Computed values

GaAlN2 (space group P3m1) by DFT-PBEsol -> average volume per atom 11 Å³/atom
TiV₂WN₄ (space group Pmm2, No. 25), -1.6% (001) biaxial strain by DFT-PBE -> distance from W to its farthest first-shell neighbor 2.105 Å, perpendicular strain ε⊥ along the (001) normal 0.840 %
ScInO3 (space group R32) by DFT (LDA) -> calculated min. direct gap 2.892 eV
K₂TeCl₃Br₃ (space group R3m, No. 160) by PET-OMAD-S+D3(BJ) (machine-learned potential) (remark: without LO-TO splitting) -> highest optical phonon frequency at Γ 270 cm⁻¹
infinite-layer CaCoO₂ (space group P4/mmm, No. 123) by DFT-PBEsol -> density of states within about 0.2 eV of the Fermi energy 0.735 states/eV per atom, Fermi velocity averaged over the Fermi surface 2.841 10⁵ m/s, spin polarization P close to the Fermi level -74.62 %, maximum atom-resolved spin moment 1.752 μB
GaAl₂As₃ (space group I4̄m2, No. 119) by DFT-PBEsol -> Hill shear modulus 40.58 GPa, VRH-averaged elastic modulus E 102.3 GPa
HfTa₅C₆ (space group P3̄m1, No. 164) by PET-OMAD-S (machine-learned potential) -> Hill shear modulus 164.6 GPa, VRH-averaged elastic modulus E 416.1 GPa, C11 503.0 GPa, C12 165.4 GPa, C13 215.0 GPa, C33 447.8 GPa
Ga5P2As2Sb (space group Imm2) by DFT-PBEsol -> bulk modulus 70 GPa
MgCdTe₂ (space group R3m, No. 160) by vdW-DF-C09 -> heat of formation -0.5 eV per atom
Sn₃Si₃N₈ (space group Pm, No. 6), +1.2% (010) biaxial strain by DFT-PBEsol -> strain-induced change in total energy 3.825 meV atom⁻¹, average in-plane normal stress (+ tensile, − compressive) 3.987 GPa
AgHF₂ (space group R3̄m, No. 166), pressure: 4 GPa by PET-MAD-S 1.6 (machine-learned potential) -> average volume per atom 11 Å³/atom
orthorhombic OsB2 (space group Pmmn), at 4 GPa by WC -> density of states within about 0.2 eV of the Fermi energy 0.208 states/eV per atom
Ga₄PAsSb₂ (space group Pm, No. 6), uniaxial strain ε = -1.2% along [100] by DFT-PBE -> distance from P to its farthest first-shell neighbor 2.468 Å, average Poisson strain 0.379 %
Al4PAs2Sb (space group R3m) by DFT-PBEsol -> average volume per atom 24 Å³/atom
Cu₂ZnSnS₄ (space group Pmn2₁, No. 31) by PET-OMat-S+D3(BJ) (machine-learned potential) -> heat of formation -0.5 eV per atom [experiment: Cu2ZnSnS4 (I-4): formation enthalpy -468 kJ/mol (at 298 K, by reaction calorimetry from simple sulphides)]
RuCoNiGe₆ (space group P3m1, No. 156) by MACE-MPA-0 (machine-learned potential) -> C44 33.90 GPa